In experiments on MoP2 (orthorhombic Cmc21), the resistivity is 25.78 μΩ cm (single crystal, 300 K, four-probe resistivity). DFT-PBEsol gives MoP₂ (C2/m) an electrical resistivity at 300 K of 44.0 uOhm cm.